When BP (cubic, F-43m) is measured, the formation enthalpy is -27.6 kcal/mol (298 K).
Q: What does PET-MAD-S 1.6 (machine-learned potential) give for rocksalt boron monophosphide?
A: The formation energy is 0.71 eV per atom.

Experiment gives unstrained Mg2Si (antifluorite, Fm-3m) a band gap of 0.77 eV (0 K, indirect).
Q: What does B3LYP give for dimagnesium silicide (Mg2Si) in Fm-3m (-1.6% uniaxial strain parallel to [111]) (remark: doubtful: the step to a band edge, which was taken from another method's bands, may not hold here)?
A: The theoretical band gap is 1.11 eV.

Task: estimate the DFT-PBEsol result for Ba3Li in Fm-3m.
Answer: density of states within about 0.4 eV of the Fermi level 1.548 states/eV per atom, shear modulus (Hill average) 3.52 GPa, Young's modulus (Hill average) 8.83 GPa, highest zone-centre vibration of the computed cell 157.5 cm⁻¹, Poisson's ratio (Hill average) 0.256 and longitudinal speed of sound in a polycrystal 1.725 km/s

Task: estimate the DFT-PBEsol result for AgS2Sc in R-3m (remark: doubtful).
Answer: mean electron effective mass 1.53 electron masses

As measured, ZrB2 (P6/mmm) has a density of 6.119 g/cm³ (AlB2 type) and a = 3.15, c = 3.53 Å (AlB2 type).
Task: estimate the DFT-PBEsol result for AlB2-type zirconium boride.
Answer: density 6.191 g/cm³, mean distance to the nearest neighbour 2.058 Å, lattice constant a 3.156 Å, lattice constant c 3.508 Å and mean distance from the Zr site to its 12 nearest neighbours 2.529 Å

Experimentally, CaSe (Fm-3m) has a smallest direct gap of 4.9 eV (NaCl structure, 2 K, at X).
Q: What does mBJ give for rock-salt CaSe in Fm-3m?
A: The theoretical smallest direct gap is 3.662 eV.

Q: What does DFT-PBEsol give for CaGaSiH in P3m1 (-1.5% biaxial strain in the (0001) plane) (remark: doubtful: the gap is so narrow that the bands may be crossed or inverted)?
A: The theoretical band gap is 0.14 eV.

In experiments on AgGaO2 (Pna21), the volume is 13.59 Å³/atom (293 K, diffraction).
Task: estimate the PET-OMAD-S (machine-learned potential) result for 3R-silver gallate.
Answer: volume 11.9 Å³ per atom

Task: estimate the DFT (LDA) result for ordered Cs0.75K0.25H in Pm-3m.
Answer: birefringence (extraordinary less ordinary index) 0.000

As measured, ZnTe (F-43m) at ambient pressure has an electron mass of 0.13 m_e.
Task: estimate the WC result for ZnTe in F-43m (at 1 GPa).
Answer: mean electron effective mass 0.09 electron masses

Q: What does DFT (LDA) give for In2GaAlAs4 in P-42m?
A: The volume is 24.7 Å³ per atom.

Q: What does DFT-PBEsol give for RhRu in P3m1?
A: The resistivity from phonons at 300 K (in the basal plane) is 8.107 μΩ cm, the resistivity from phonons at 300 K (along c) is 13.54 μΩ cm, the electron-phonon coupling constant λ is 0.487 and the electrons' mean free path at 300 K is 6.298 nm.

When unstrained ZrC (Fm-3m) is measured, the resistivity is 68 μΩ cm and the resistivity is 42 μΩ cm (298 K).
Q: What does DFT (r2SCAN) give for rock-salt ZrC in Fm-3m (+1.5% biaxial strain in the (001) plane)?
A: The lowest optical phonon at the zone centre (negative if imaginary) is 360.0 cm⁻¹, the resistivity from phonons at 300 K (in the basal plane) is 21.01 μΩ cm, the resistivity from phonons at 300 K (along c) is 19.42 μΩ cm, the electron-phonon coupling constant λ is 0.210 and the electrons' mean free path at 300 K is 18.62 nm.

Q: What does DFT-PBEsol give for CaCN2 in R-3m (-0.75% biaxial strain in the (0001) plane)?
A: The elastic constant C33 is 221.9 GPa, the elastic constant C44 is 6.20 GPa, the energy relative to the unstrained cell is 0.676 meV/atom, the mean in-plane stress, positive in tension is -0.851 GPa and the Poisson's ratio (Hill average) is 0.386.

Measurements on unstrained CuGaO2 (Pna21) find a band gap of 1.47 eV (powder, diffuse reflectance absorption edge).
Task: estimate the DFT-PBEsol result for 3R-copper(I) gallium oxide (+2.4% uniaxial strain parallel to [0001]).
Answer: theoretical smallest direct gap 1.474 eV

Task: estimate the DFT-PBEsol result for ordered Mg0.5Zn0.5Te in P6_3mc.
Answer: mean electron effective mass 0.11 electron masses

Task: estimate the DFT-PBEsol result for K4Li4STe3 in I4mm.
Answer: shear modulus (Hill average) 13.10 GPa, Young's modulus (Hill average) 32.47 GPa, highest zone-centre vibration of the computed cell 369.1 cm⁻¹, energy of mixing from KLiTe and KLiS in the P4/nmm structure 19.09 meV/atom, Poisson's ratio (Hill average) 0.239 and longitudinal speed of sound in a polycrystal 3.547 km/s

Experiment gives AuTa3 (Pm-3n) a = 5.224 Å (A15).
Task: estimate the DFT-PBEsol result for A15 AuTa3 in Pm-3n.
Answer: density 17.76 g/cm³, mean distance to the nearest neighbour 2.662 Å, lattice constant a 5.172 Å and mean distance from the Ta site to its 14 nearest neighbours 3.006 Å

Task: estimate the DFT-PBEsol result for C2NbV in P-6m2.
Answer: formation energy -0.34 eV per atom

Task: estimate the DFT-PBEsol result for Cd2SSe in P-4m2 (-0.8% biaxial strain in the (001) plane).
Answer: volume 26.4 Å³ per atom

Q: What does EAM (force field) give for TiMo2Pt in P42/mmc (remark: without LO-TO splitting)?
A: The highest zone-center phonon frequency is 464 cm⁻¹.

Q: What does DFT-PBEsol give for AlBP2 in P-4m2 (-1% uniaxial strain parallel to [100])?
A: The shear modulus (Hill average) is 75.08 GPa, the Young's modulus (Hill average) is 185.9 GPa, the energy relative to the unstrained cell is 1.090 meV/atom, the uniaxial stress, positive in tension is -2.072 GPa and the Poisson's ratio (Hill average) is 0.238.

Q: What does PET-OMat-S (machine-learned potential) give for C3TaTiW in I4mm?
A: The shear modulus (Hill average) is 176.8 GPa, the Young's modulus (Hill average) is 447.1 GPa, the elastic constant C11 is 554.7 GPa, the elastic constant C12 is 234.8 GPa, the elastic constant C13 is 168.5 GPa and the elastic constant C33 is 591.5 GPa.

Q: What does DFT (LDA) give for cadmium germanium nitride (CdGeN2) in R3m?
A: The density of states within about 0.2 eV of the Fermi level is 0.137 states/eV per atom.

Experimentally, WB (I41/amd) has a volume of 10.27 Å³/atom (diffraction).
Task: estimate the DFT (r2SCAN) result for β-WB in Cmcm.
Answer: volume 10.3 Å³ per atom

Q: What does SCAN give for calcium dicarbide-I?
A: The theoretical smallest direct gap is 2.715 eV.

Q: What does DFT (LDA) give for Al6Ru in R-3?
A: The volume is 14.6 Å³ per atom.

Q: What does DFT-PBEsol give for CMoTi in I-4m2?
A: The lowest optical phonon at the zone centre (negative if imaginary) is 161.8 cm⁻¹, the resistivity from phonons at 300 K (in the basal plane) is 42.68 μΩ cm, the resistivity from phonons at 300 K (along c) is 41.50 μΩ cm, the electron-phonon coupling constant λ is 0.381 and the electrons' mean free path at 300 K is 3.870 nm.

Q: What does DFT-PBEsol give for rhombohedral Sb in R-3m (-1% uniaxial strain along [1-100]) (remark: doubtful)?
A: The density of states within about 0.2 eV of the Fermi level is 0.090 states/eV per atom and the Drude plasma energy (mean over directions) is 2.458 eV.

Task: estimate the DFT (LDA) result for BGaP2 in P-4m2 (remark: without LO-TO splitting).
Answer: highest zone-center phonon frequency 678 cm⁻¹

Measurements on TiAl3 (I4/mmm) find a resistivity of 20 μΩ cm (film, approximate value).
Q: What does DFT-PBEsol give for D022 titanium trialuminide?
A: The resistivity at 300 K is 10.0 μΩ cm.

In experiments on AlN (F-43m), the highest zone-centre phonon is 646 cm⁻¹ (film, infrared spectroscopic ellipsometry).
Q: What does PET-OMAD-S (machine-learned potential) give for wurtzite AlN in P63mc (at 10 GPa) (remark: without LO-TO splitting)?
A: The highest zone-center phonon frequency is 749 cm⁻¹.